Simulation summary

Crystal & Symmetry & System & Theory & Remark & Workfunction [eV] & experimental value \\
\hline
IrPtSi2 & Pmc21 & (010) surface, 18.2 Å film & DFT (LDA) & - & 4.82 & - \\
(111)-oriented L12 NbCo$_{3}$ surface & - & 10.3 Å thick & vdW-DF-cx & - & 4.61 & - \\
WMoTe4 & Pmn21 & sheet, 2 layers & rev-vdW-DF2 & - & 3.74 & - \\
ZrGa3 & - & (100) film, about 10 Å thick & DFT (LDA) & - & 4.44 & - \\
(100)-oriented Cu3 Sn1 surface & Pmmn & 8.7 Å thick & DFT-PBEsol & - & 4.64 & - \\
Y4ClF3 & - & sheet & DFT-PBE & - & 3.42 & - \\
Rh & Fm-3m & (311) surface, 4.6 Å film & r²SCAN+rVV10 & - & 5.17 & Rh (fcc, Fm-3m): work function = 4.98 eV (298 K) \\
(11-20)-oriented C2 Hf1 Si1 surface & P3m1 & 5.0 Å thick & DFT-PBE & - & 3.58 & - \\
(001)-oriented Cr3S4-type tricobalt tetraselenide surface & - & 10.6 Å thick & DFT (LDA) & doubtful & 5.06 & - \\
(100)-oriented Bi1 La4 Sb1 surface & I4mm & 9.4 Å thick & DFT-PBE & - & 2.85 & - \\
(001)-oriented B20 manganese monosilicide surface & - & 4.5 Å thick & DFT (LDA) & - & 4.64 & - \\
(11-20)-oriented ordered Zr$_{0.5}$Ti$_{0.5}$N surface & P-6m2 & 9.2 Å thick & DFT-PBEsol & - & 3.04 & - \\
Nb1 S4 W1 & - & isolated sheet & DFT-PBE & - & 5.86 & - \\
(110)-oriented Al8 Nb3 surface & C2/m & 10.6 Å thick & DFT-PBE & - & 4.20 & - \\
(111)-oriented actinium dihydride surface & Fm-3m & 6.7 Å thick & r²SCAN+rVV10 & - & 2.10 & - \\
titanium & - & (111)-oriented film, ~14 Å thick, outermost Ti replaced by Nb & DFT-PBE & - & 4.75 & - \\
LiAuO & I4/mmm & (100) surface, 9.2 Å film & rev-vdW-DF2 & - & 6.19 & - \\
(010)-oriented Ir1 O4 Rh1 surface & Cmmm & 6.4 Å thick & PW91 & - & 6.32 & - \\
Ir3 Nb1 & - & (111)-oriented film, ~9 Å thick, outermost Ir replaced by Co & DFT-PBE & - & 4.51 & - \\
Cu1 O2 Sn1 & P4mm & isolated sheet, 3-layer & DFT (LDA) & doubtful & 5.56 & - \\
C1 S1 Si1 Zn1 & R3m & isolated sheet, 5-layer & vdW-DF-C09 & doubtful & 3.79 & - \\
(010)-oriented V1 W3 surface & Cmmm & 11.1 Å thick & r²SCAN+SOC & - & 4.89 & - \\
orthorhombic tungsten telluride & - & isolated sheet, 2-layer & r²SCAN+D3(BJ) & - & 4.62 & WTe2 (Pmn21): work function = 4.9 eV ((001) face, laser ARPES) \\
(100)-oriented Ge1 Si1 W1 surface & Ibam & 4.0 Å thick & DFT-r2SCAN & - & 4.85 & - \\
(010)-oriented ordered MoGe$_{0.5}$Si$_{1.5}$ surface & Amm2 & 4.6 Å thick & DFT-r2SCAN & - & 4.24 & - \\
(001)-oriented Cu5 Zn2 surface & C2/m & 5.8 Å thick & DFT-PBEsol & - & 4.47 & - \\
Au & - & (111) film, about 7 Å thick & MS2 & - & 5.22 & - \\
tantalum metal & - & (001)-oriented film, ~10 Å thick, outermost Ta replaced by W & DFT-PBE & - & 4.04 & - \\
(100)-oriented Cu2 Te2 Tl1 surface & I4/mmm & 7.8 Å thick & DFT-r2SCAN & - & 5.05 & - \\
Ti2S2Se & P-3m1 & sheet, 1 layer & DFT-PBEsol & - & 4.70 & - \\
(110)-oriented Hf1 N3 Zr2 surface & I4/mmm & 4.6 Å thick & DFT-r2SCAN & - & 2.50 & - \\
C54 TiGe2 & Fddd & (100) surface, 5.1 Å film & PW91 & - & 4.65 & - \\